Calculated properties

crystal  space group  system  theory  remark  result  lab value
cubic KMgH3  Pm-3m  Rb substituting for K, 1/8 substitution  PBE+D3  doubtful: it includes the strain energy of another functional's geometry  substitution energy -0.51 eV  -
trigonal SrSi2(11-20)  P-3m1  5.9 Å thick film  vdW-DF-cx  doubtful: it includes the strain energy of another functional's geometry  surface energy 0.89 J/m2  -
tetragonal Ba4ZrTiSn2O12  I4/mmm  -  r2SCAN  doubtful  mean electron effective mass 0.45 m_e  -
rhombohedral Mg2CdZnO4(11-20)  R3m  7.8 Å thick film  LAK  doubtful: it includes the strain energy of another functional's geometry  surface energy 1.59 J/m2  -
rhombohedral Sc4C3  R-3m  N substituting for C (6-fold site), x_N = 8.33%  WC  -  computed gap between filled and empty levels 0.000 eV  -
orthorhombic GaSBr  Pmmn  neutral missing Br atom, 24-atom cell, μ_i = μ_i(pure element)  PBE+D3(BJ)  -  formation energy 2.37 eV  -
tetragonal ReMoO6  P4/nmm  Nb substituting for Re, 1/4 substitution  PBE  -  density of states within about 0.4 eV of the Fermi level 0.122 states/eV per atom  -
triclinic SnGeSi2O8  P1  -  MACE-MPA-0+D3(BJ) (machine-learned potential)  -  bulk modulus 16 GPa  -
2H-Si(11-20)  -  hydrogen-terminated film, 3.8 Å thick  LDA  -  electron affinity 2.86 eV  -
hexagonal MoP(11-20)  -  6.4 Å thick film  PBEsol  -  mean distance to the nearest neighbour 2.392 Å; distance between the film's outermost nuclei 5.051 Å; shortest distance between two atoms 2.359 Å  -
hexagonal HfZr3Nb2N6  P-6m2  -  r2SCAN  -  lattice constant a 3.098 Å; lattice constant c 16.57 Å  -
L12 Ni3Fe(111)  -  8.2 Å thick film  PBE  -  surface energy 2.02 J/m2  -
trigonal Ga2AlPAs2(11-20)  P3m1  7.9 Å thick film  PET-OMAD-S+D3(BJ) (machine-learned potential)  -  surface energy 1.02 J/m2  -
monoclinic ordered Ge0.9Si0.1  Cm  Ga substituting for Ge (site 3 of 9), 1/27 substitution  PBE+rVV10L  -  computed gap between filled and empty levels 0.000 eV  -
rhombohedral Ti2CN  R-3m  -  PBE  -  volume 9.9 Å³/atom  -
beta-PbO  Pbcm  neutral Cu interstitial, 32-atom cell, Pb-rich  r2SCAN  doubtful: it includes the strain energy of another functional's geometry  formation energy 2.47 eV  -
trigonal ordered SnS1.75Se0.25  P3m1  -  r2SCAN+D3(BJ)  doubtful: it includes the strain energy of another functional's geometry  formation energy -0.58 eV/atom  -
scheelite LaNbO4  -  -  HSE06@PBE  -  computed band gap 6.18 eV  LaNbO4 (monoclinic fergusonite, C2/c): band gap = 4.35 eV (powder, UV-vis diffuse reflectance)
tetragonal TiO2  P42/nmc  -  GW (G0W0@PBEsol)  -  computed band gap 3.93 eV  TiO2 (phase not stated): band gap = 3.2 eV (pure)
Cd2SSe  R-3m  neutral S vacancy, 28-atom cell, from the pure elements  PBE  -  formation energy 1.59 eV  -
CdMgZn4O6  R3  -  PBEsol  -  mean electron effective mass 0.16 m_e  -
cubic Ge3N4  I-43d  -  HSE06@PBE  -  computed band gap 3.34 eV  -
cubic SrCd  Pm-3m  Zr substituting for Sr, x_Zr = 12.5%  PBEsol  -  density of states within about 0.4 eV of the Fermi level 0.712 states/eV per atom  -
monoclinic ordered W0.5Mo0.5O3  Pm  F substituting for O (site 2 of 6), +3% biaxial strain in the (001) plane (indexed on the ordered cell), 1 in 24  rVV10  -  lattice constant a 3.992 Å; lattice constant b 3.858 Å; lattice constant c 7.074 Å; mean distance from the doped site to its nearest neighbour 2.154 Å; change in volume per atom 0.457 %  -
CdGeN2  R3m  (11-20) surface, 5.0 Å film  PBE  -  surface energy 0.75 J/m2  -
tetragonal CdZn2S3  I-4m2  As substituting for S (next to 2 Cd and 2 Zn), 1/15 substitution  PBE0  -  computed gap between filled and empty levels 1.773 eV; net spin moment of the cell 1 μB; largest spin moment on one atom 0.267 μB  -
tetragonal Zr2OsCu(110)  P4/mmm  9.2 Å thick film  PBE  -  surface energy 1.60 J/m2  -
orthorhombic SnHf2SiO8  Pmmm  -  SevenNet-l3i5 (machine-learned potential)  -  volume 11.6 Å³/atom  -
monoclinic KO3Cl(010)  P21/m  11.2 Å thick film  HSE06@PBE  -  computed band gap 6.90 eV  bulk KO3Cl (P21/m): band gap = 8.0 eV (reflection and photoemission yield spectra)
Ba2SrNb3O9  P-3m1  -  PBEsol  -  volume 13.4 Å³/atom  -
Ti2Pt2AlP  R3m  Ir substituting for Pt (next to 1 Al, 3 P and 4 Ti), 1 in 8  PBE  -  substitution energy 0.28 eV  -
monoclinic TiRu2IrO8  P2/m  -  PBE  -  lattice constant a 4.558 Å; lattice constant b 3.112 Å; lattice constant c 9.124 Å; density 7.316 g/cm³; mean distance to the nearest neighbour 1.976 Å; β of the conventional cell 90.00 °  -